Computed values

Calculations on the (10-10) surface plane of Ti<sub>2</sub>NiAl<sub>3</sub> (#194) (slab thickness = 8.8 Å) with HSE12s yield a calculated band gap of 0.0 eV. With r²SCAN, we obtain for Co<sub>3</sub>Al<sub>4</sub> (#160) a mean density of states in a window of roughly ±0.4 eV centred on E<sub>F</sub> of 0.575 states/eV per atom, a spin polarisation in the vicinity of the Fermi level of -41.66 % and a largest single-site spin moment (m<sub>max</sub>) of 1.731 Bohr magnetons. Calculations on W substituting for Ta in SbTaO4 (Pnna) (1 in 8) with HSE06 (remark: doubtful: it includes the strain energy of another functional's geometry) yield a substitution energy E<sub>sub</sub> of 3.7 eV. Experiment gives BaSnO3 (Pm-3m) a volume of 13.87 Å³/atom (diffraction). With rigid-ion Morse (force field), we obtain for barium stannate (#62) (remark: doubtful: it relaxed to a cell whose proportions differ from the given one's by over 8%) a V/N of 18 Å^3/atom. With PBEsol, we obtain for La<sub>6</sub>CuSe<sub>5</sub> (#12) a lowest q = 0 optical phonon frequency ν<sub>opt</sub> (minus sign if imaginary) of 73.06 1/cm. With HSE06, we obtain for Ga<sub>Zr</sub><sup>0</sup> in ZrNi<sub>4</sub>Ga (#216) (24-atom supercell, referenced to the pure elements) (remark: doubtful: it includes the strain energy of another functional's geometry) a formation enthalpy of 1.6 eV. With PBEsol, we obtain for Hf substituting for Zr in Zr2Pd9Al (P4/mmm) (1 in 4) a substitution energy E<sub>sub</sub> of -0.1 eV. Calculations on an isolated sheet of PbMnBr<sub>4</sub> (#10) (3-layer stack) with r²SCAN+rVV10 yield a magnetic moment per atom of 0.8 μB per atom. Calculations on the (10-10) surface plane of Mg<sub>6</sub>La<sub>2</sub>Ge<sub>3</sub> (#189) (slab thickness = 21.3 Å) with r²SCAN yield an E<sub>vac</sub> − E<sub>F</sub> of 3.7 eV. Calculations on the (110) surface plane of RhCu (#141) (slab thickness = 11.7 Å) with HSE12 yield a calculated band gap of 0.0 eV. With BEEF-vdW, we obtain for the (001) surface plane of Ti<sub>2</sub>Fe<sub>3</sub>Pt<sub>4</sub> (#12) (slab thickness = 15.3 Å) (remark: doubtful) a magnetic moment per atom of 0.9 μB per atom. With r²SCAN+D3(BJ)-ATM, we obtain for Rh<sub>Al</sub> in chalcopyrite silver aluminium sulfide (#122) (substituted fraction x = 1/8) a net spin magnetic moment per cell of 2 Bohr magnetons and a largest single-site spin moment (m<sub>max</sub>) of 1.145 Bohr magnetons. Calculations on La<sub>8</sub>IrPt<sub>5</sub> (#82) with r²SCAN yield a length of lattice vector a of 9.092 Å and a cell parameter along the c axis of 9.204 Å. With PBEsol, we obtain for N<sub>O</sub> (site 2 of 2) in TiSn<sub>2</sub>O<sub>6</sub> (#136) (substituted fraction x = 1/24) a net spin magnetic moment per cell of 1 Bohr magnetons and a largest single-site spin moment (m<sub>max</sub>) of 0.681 Bohr magnetons. Calculations on Hf4Co7Ge6 (Im-3m) with r²SCAN yield a length of lattice vector a of 7.779 Å. With PBEsol, we obtain for the (11-20) surface plane of CsMnVCl<sub>6</sub> (#149) (slab thickness = 12.6 Å) an E<sub>vac</sub> − E<sub>F</sub> of 5.3 eV. With HSE06, we obtain for ZrNbFe2As2 (Pmn21) a calculated band gap of 0.0 eV. With HSE06, we obtain for Ga substituting for Sn in Cu2HgSnSSe3 (Cm) (1 in 4) a calculated widest band gap in the vicinity of the Fermi level of 0.568 eV and a calculated HOMO-LUMO energy gap ΔE<sub>HL</sub> of 0.000 eV. Calculations on TaCuGe2 (P4/nmm) with SOGGA yield a mean density of states in a window of roughly ±0.4 eV centred on E<sub>F</sub> of 0.275 states/eV per atom. With HSE06, we obtain for I<sub>Br</sub> (site 1 of 3) in Nb<sub>2</sub>Tl<sub>5</sub>S<sub>4</sub>Br<sub>9</sub> (#71) (5.56% I-doped) a calculated widest band gap in the vicinity of the Fermi level of 2.695 eV and a calculated HOMO-LUMO energy gap ΔE<sub>HL</sub> of 2.695 eV. Calculations on Pd<sub>3</sub>In (#194) with rVV10 yield a mean density of states in a window of roughly ±0.4 eV centred on E<sub>F</sub> of 0.837 states/eV per atom. Calculations on Cu<sub>i</sub><sup>0</sup> in ZrTa<sub>2</sub>Pt<sub>2</sub>Se<sub>10</sub> (#156) (45-atom supercell, referenced to the pure elements) with HSE06+D3(BJ) (remark: doubtful: it includes the strain energy of another functional's geometry) yield a formation enthalpy of -0.6 eV. Calculations on the (100) surface plane of TiPd<sub>2</sub>Sn (#139) (slab thickness = 8.5 Å) with rev-vdW-DF2 yield a mean density of states in a window of roughly ±0.2 eV centred on E<sub>F</sub> of 1.052 states/eV per atom. With MS-PBEl, we obtain for Sr<sub>3</sub>Mg<sub>2</sub> (#123) a mean density of states in a window of roughly ±0.2 eV centred on E<sub>F</sub> of 0.995 states/eV per atom. Calculations on V<sub>Au</sub><sup>0</sup> (site 1 of 3) in Ca<sub>2</sub>Au<sub>4</sub>AgAl<sub>3</sub> (#115) (30-atom supercell, referenced to the pure elements) with PBEsol yield a formation enthalpy of 1.2 eV. With HSE06, we obtain for the (101) surface plane of Sc<sub>5</sub>Zn<sub>4</sub>Al (#123) (slab thickness = 9.7 Å) (remark: doubtful: it includes the strain energy of another functional's geometry) a γ<sub>surf</sub> of 1.6 J/m^2. Calculations on Ni<sub>Cr</sub> in HfCrN (#129) (substituted fraction x = 1/8) with r²SCAN (remark: doubtful: the cells may be in different spin or electronic states, so their differences needn't come from the stated change) yield a mean density of states in a window of roughly ±0.4 eV centred on E<sub>F</sub> of 0.401 states/eV per atom and a net spin magnetic moment per cell of 2.463 Bohr magnetons. With r²SCAN+D3(BJ), we obtain for Zr<sub>2</sub>SOH<sub>2</sub>Br<sub>2</sub> (#6) a hole conductivity effective mass (directional harmonic mean) of 1.027 m0 and a mixing enthalpy with respect to R3m ZrSHBr and R3m ZrOHBr of 9.001 meV atom⁻¹. With mBEEF, we obtain for the (110) surface of V2Mo (I4/mmm) (12.8 Å film) an E<sub>vac</sub> − E<sub>F</sub> of 4.7 eV. With WC, we obtain for BaCuSO (Pmmm) a mean density of states in a window of roughly ±0.4 eV centred on E<sub>F</sub> of 0.435 states/eV per atom. With r²SCAN, we obtain for Li<sub>3</sub>YAs<sub>2</sub> (#12) a length of lattice vector a of 7.318 Å, a unit-cell edge length b of 4.223 Å and a cell parameter along the c axis of 6.783 Å. Calculations on IrRhZnAl (F-43m) with HSE06 yield a mean density of states in a window of roughly ±0.4 eV centred on E<sub>F</sub> of 0.213 states/eV per atom.